Simulation summary

At the r2SCAN meta-GGA level, NiCuAl2 (P4/mmm) shows a θD from elastic constants of 512.7 K.
At the GGA-PBEsol level, N3TaV2 (P-6m2) shows a min. optical phonon freq. at Γ (imag. as negative) of 178.8 1/cm.
According to rSCAN, FeSSe (P2/m) (1 + 1 superlattice) (remark: doubtful: it includes the strain energy of another functional's geometry) has a ΔEf of -0.36 eV per atom.
In the lab, LuPd2Sn (Fm-3m) shows a volume of 18.34 Å³/atom (diffraction). According to DFT-LDA, Heusler LuPd2Sn has a mean atomic volume of 17.6 Å^3/atom.
According to WC, AsCNaO (R3m) has a calculated direct band gap of 3.126 eV.
At the GGA-PBEsol level, CMoSiV (P3m1) shows a mean atomic volume of 11.7 Å^3/atom.
At the r2SCAN meta-GGA level, fluorite-type platinum dialuminide (on the lattice of PtGa2) shows a λ of 0.437 and an electronic mean free path ℓ at 300 K of 12.98 nm.
In experiments on NbC (Fm-3m), the C44 is 150 GPa (rock salt, single crystal), the Poisson's ratio is 0.21 (fcc) and the Debye temperature is 790 K (calorimetric, T³ term of the low-temperature heat capacity). According to GGA-PBEsol, rock-salt NbC (Fm-3m) has an elastic modulus C44 of 170.7 GPa, a Poisson's ratio (Hill) of 0.228, a longitudinal sound velocity vl (polycrystalline) of 8.753 km/s, an isotropic aggregate VS of 5.195 km/s and a θD from elastic constants of 770.1 K.